First-principles data

Task: estimate the rev-vdW-DF2 result for LiBiO2 [No. 129].
Answer: computed bandgap energy 0.81 eV

Task: estimate the rev-vdW-DF2 result for Sr3SiH2 [No. 63].
Answer: computed bandgap energy 0.32 eV

Task: estimate the GW (G0W0@PBE) result for MnB2 (manganese diboride) [No. 191] (remark: not the ground state).
Answer: computed bandgap energy 0.00 eV
In the lab, MnB2 (P6/mmm) shows a band gap of 0 eV (a metal, no gap).

Q: What does r2SCAN give for MnFe6Ga6 [Immm]?
A: The computed bandgap energy is 0.00 eV.

Task: estimate the r2SCAN result for Hf4TiMo [Amm2] (at 8 GPa).
Answer: computed bandgap energy 0.00 eV

Q: What does r2SCAN-L give for Y2Sc2O [P4/mmm] (at 8 GPa)?
A: The computed bandgap energy is 0.00 eV.

Task: estimate the HSE06@PBE result for a sheet of Ge3TeSeS4 (cell parameters taken from Sn3TeSeS4).
Answer: computed bandgap energy 0.95 eV

Task: estimate the PBEsol+D3(BJ) result for AgAlSe2 (silver aluminum diselenide) [No. 140].
Answer: computed bandgap energy 0.00 eV
Experiment gives AgAlSe2 (I-42d) a band gap of 2.55 eV.

Q: What does HSE06 give for Ba2SnTe3 [No. 15] (+1.5% (001) biaxial strain, out-of-plane dimension fixed)?
A: The computed bandgap energy is 2.35 eV.

Q: What does HSE06 give for BaLaMn2S5 [No. 123] (2 GPa)?
A: The computed bandgap energy is 0.00 eV.

Q: What does HSE06+D3(BJ) give for Ge3SSe3Te2 [No. 156] (biaxial ε∥ = -1.2%, (0001) plane)?
A: The computed bandgap energy is 0.00 eV.

Q: What does HSE06 give for ReNi7 [No. 187]?
A: The computed bandgap energy is 0.00 eV.

Task: estimate the HSE06 result for alpha-B [R-3m].
Answer: computed bandgap energy 2.04 eV
Measurements on B (phase not stated) find a band gap of 1.55 eV (298 K).

Task: estimate the HSE06 result for LaYO3 [Imma] (+2% biaxial strain in the (100) plane).
Answer: computed bandgap energy 4.96 eV

Q: What does r2SCAN give for AgCdPS4 [No. 82]?
A: The computed bandgap energy is 2.38 eV.

Task: estimate the r2SCAN+SOC result for Ba2Zn2Ge [No. 15].
Answer: computed bandgap energy 0.00 eV

Q: What does HSE06+D3(BJ) give for CH6N3O4Re [No. 2]?
A: The computed bandgap energy is 4.85 eV.

Task: estimate the HSE06 result for Ti7Sn4 [No. 166].
Answer: computed bandgap energy 0.00 eV

Task: estimate the r2SCAN result for Ag7Al [No. 69].
Answer: computed bandgap energy 0.00 eV

Task: estimate the optB88-vdW result for Hf3Zr3PtSb2 [No. 189] (biaxial ε∥ = +1%, (0001) plane).
Answer: computed bandgap energy 0.00 eV

Q: What does LDA give for IrSn2 [Fm-3m] (-0.8% biaxial strain in the (001) plane)?
A: The computed bandgap energy is 0.00 eV.
Experimentally, unstrained IrSn2 (Fm-3m) has a band gap of 0 eV (a metal, no gap).

Q: What does HSE06 give for TaB3 [No. 166]?
A: The computed bandgap energy is 0.00 eV.

Task: estimate the PBEsol+D3(BJ)+SOC result for GeS (germanium(II) sulfide) [No. 74] (1.5 GPa).
Answer: computed bandgap energy 0.00 eV
When GeS (Pnma) at ambient pressure is measured, the band gap is 1.59 eV (single crystal, room-temperature absorption).

Q: What does LDA give for Cu5Al3 [No. 156]?
A: The computed bandgap energy is 0.00 eV.

Task: estimate the HSE12 result for AgPtCuAl5 [No. 99] (ε_[001] = +1.5%, uniaxial).
Answer: computed bandgap energy 0.00 eV

Q: What does PBE0 give for ordered Ca0.5Sr0.5TiO3 [No. 123]?
A: The computed bandgap energy is 4.02 eV.

Task: estimate the PBEsol result for Fe4IrPd3 [P4/mmm].
Answer: computed bandgap energy 0.00 eV

Task: estimate the optPBE-vdW result for Pd2CuSn [No. 123] (4 GPa).
Answer: computed bandgap energy 0.00 eV

Task: estimate the PBEsol result for MnFe4Pt3 [No. 6].
Answer: computed bandgap energy 0.00 eV

Task: estimate the optB88-vdW result for ordered LaAu2ZnAl0.5Ga0.5 [No. 21] ([100], [010] shear strain component = +3.6%).
Answer: computed bandgap energy 0.00 eV

Q: What does vdW-DF3-opt1 give for 2H-niobium(IV) selenide [No. 194] (ε_[11-20] = -1%, uniaxial)?
A: The computed bandgap energy is 0.00 eV.
When unstrained NbSe2 (P63/mmc) is measured, the band gap is 0 eV (a metal, no gap).

Task: estimate the HSEsol result for SbAs3Te6 [No. 11].
Answer: computed bandgap energy 0.64 eV